- ZnBeSeTe [R3m]: PBEsol density ρ 5.267 g/cm3, avg. NN distance rNN 2.324 Å, unit-cell parameter a 3.976 Å, lattice parameter c 19.41 Å, mean Be-site bond distance (CN = 4) 2.378 Å
- Pd-Zn compound Pd₈Zn [I4/mmm]: PBEsol formation energy per atom -0.16 eV atom⁻¹
- monoclinic Ga₂Se₃: r²SCAN+D3(BJ)-ATM cell volume per atom 24.7 Å^3/atom [expt.: volume = 24.56 Å³/atom (diffraction)]
- Y₂LuAlO₆ (yttrium lutetium aluminum oxide) [R-3]: PET-OMat-S (machine-learned potential) bulk modulus K 135 GPa